Computed values

When B1 C1 K1 in P6_3/mmc, hexagonal is calculated with HSE06, the density is 2.987 g cm⁻³, the average distance from each atom to its closest neighbor is 2.046 angstrom, the unit cell dimension a is 2.849 angstrom, the lattice parameter c is 9.796 angstrom and the mean bond length between the K site and its 18 nearest neighbours is 2.916 angstrom. When Al2 C1 S1 in I-42d, tetragonal is calculated with MACE-MPA-0 (machine-learned potential), the lowest q = 0 optical phonon frequency ν_opt (minus sign if imaginary) is 148.3 cm⁻¹. When As2 Bi3 La6 Sb1 in C2/m, monoclinic is calculated with PBEsol (remark: without LO-TO splitting), the ω_max(Γ) is 149 cm⁻¹. Experiment gives CuCrO2 (R-3m) a band gap of 3.2 eV. We ran HSE06 on CuCrO2 in Cmcm (remark: doubtful) and found that its computed energy band gap is 3.29 eV. When Ag1 Cu4 Zr1 in F-43m, cubic is calculated with r²SCAN, the λ_ep is 0.510 and the electronic mean free path at T = 300 K is 4.053 nm. When As1 C1 Ti1 W1 in P6_3mc, hexagonal is calculated with r²SCAN, the atomic volume is 13.2 Å³ per atom. We ran PBEsol on Fr4Na4Te3Se in I4mm (+2% uniaxial strain along [110]) (remark: without LO-TO splitting) and found that its ω_max(Γ) is 182 cm⁻¹. When Cu2 Hg1 S2 Se1 Si1 Te1 in Cm, monoclinic (uniaxial strain ε = -1.5% along [100]) is calculated with TPSSh, the computed direct gap E_g,dir is 1.013 eV. When Al4 Ru1 Y5 in P4/mmm, tetragonal (lattice fixed to that of Sc5RuAl4) is calculated with r²SCAN, the density of states within about 0.2 eV of the Fermi energy is 0.266 states/eV per atom. Experimentally, WIr3 (P63/mmc) has a volume of 14.35 Å³/atom (diffraction). When D019 WIr3 is calculated with r²SCAN, the atomic volume is 14.4 Å³ per atom. We ran r²SCAN+rVV10 on Co3MoN4 in Pmn21 and found that its formation energy per atom is -0.04 eV atom⁻¹. When HfAgIn in P63/mmc (on the lattice of HfPdIn) is calculated with r²SCAN, the average distance from each atom to its closest neighbor is 2.789 angstrom and the mean bond length between the Ag site and its 11 nearest neighbours is 2.958 angstrom. We ran r²SCAN+D4 on O1 Zn1 in P6_3mc, hexagonal (biaxial ε_∥ = -0.5%, (11-20) plane) and found that its strain energy per atom is 0.338 meV per atom and its average in-plane normal stress (+ tensile, − compressive) is -0.924 GPa. When Br5 In2 K3 in I4/mmm, tetragonal ([110], [001] shear strain component = +2.25%) is calculated with CAM-B3LYP, the strain energy per atom is 0.280 meV per atom and the shear stress component is 0.105 GPa. We ran PET-OMat-S (machine-learned potential) on Cr2 Pt6 V1 W3 in C2/m, monoclinic and found that its modulus of rigidity (Hill average) is 125.9 GPa, its Hill-averaged Young's modulus is 316.3 GPa, its maximum phonon frequency at Γ (simulation cell) is 238.3 cm⁻¹, its Poisson's ratio (Hill) is 0.256, its isotropic aggregate V_P is 4.696 km/s and its shear sound speed (polycrystalline) is 2.688 km/s. When In3GaSe3S in Cm (+0.5% uniaxial strain along [001]) is calculated with rVV10, the atomic volume is 28.6 Å³ per atom. In the lab, Y2O3 (Ia-3) shows a band gap of 5.6 eV (approximate). We ran PBEsol on cubic Y2O3 and found that its computed direct gap E_g,dir is 4.144 eV. We ran TM on Fe3ZnC in Pm-3m and found that its magnetic moment is 0.85 μB/atom. When Br5 Cl1 Cs2 Li4 in I-42m, tetragonal ([100], [001] shear strain component = +2.4%) is calculated with r²SCAN (remark: without LO-TO splitting), the ω_max(Γ) is 375 cm⁻¹. When L12 Ag3In ([110], [001] shear strain component = +5.4%) is calculated with r²SCAN, the computed energy band gap is 0.00 eV. When CaNi2Sn2O7 in I4/mmm is calculated with HSE06 (remark: not the ground state), the formation energy per atom is -1.73 eV atom⁻¹. We ran r²SCAN+D3(BJ) on S2 Zr3 in I4/mmm, tetragonal and found that its density of states within about 0.4 eV of the Fermi energy is 0.470 states/eV per atom and its maximum phonon frequency at Γ (simulation cell) is 328.5 cm⁻¹. When Al3 Ga1 In4 P8 in I-4m2, tetragonal is calculated with PBEsol, the B_0 is 76 GPa. We ran rVV10 on Ge1 Mg1 Te2 in P6_3mc, hexagonal and found that its electron effective mass is 0.30 m₀. In the lab, MoSe2 (2H, P63/mmc) shows a smallest direct gap of 1.69 eV (single crystal, 77 K, A exciton series limit, E perpendicular to c, exciton absorption series). When 3R-MoSe2 is calculated with evGW0@r²SCAN, the computed direct gap E_g,dir is 2.033 eV. We ran r²SCAN+SOC on B2 Ga2 In3 P7 in R3m, rhombohedral and found that its formation energy per atom is -0.12 eV atom⁻¹. We ran PBEsol on Mo2SiGe in Cmmm and found that its lowest q = 0 optical phonon frequency ν_opt (minus sign if imaginary) is -148.5 cm⁻¹. Experimentally, LaPt3 (Pm-3m) has a volume of 16.91 Å³/atom (diffraction). When LaPt3 in Pm-3m is calculated with rSCAN, the atomic volume is 18.8 Å³ per atom. We ran PBEsol+SOC on NiZnF4 in I-4 (remark: doubtful: so small a gap may close between the k-points) and found that its computed energy band gap is 0.07 eV. We ran PET-OMat-S (machine-learned potential) on Co1 Ge2 in Cmce, orthorhombic (biaxial ε_∥ = +1.5%, (001) plane) and found that its atomic volume is 14.9 Å³ per atom. When LiIrGa2 in Fm-3m is calculated with PBEsol (remark: without LO-TO splitting), the ω_max(Γ) is 384 cm⁻¹. When Ag1 B1 Ti1 in Cmcm, orthorhombic is calculated with BLYP, the density of states within about 0.2 eV of the Fermi energy is 0.435 states/eV per atom.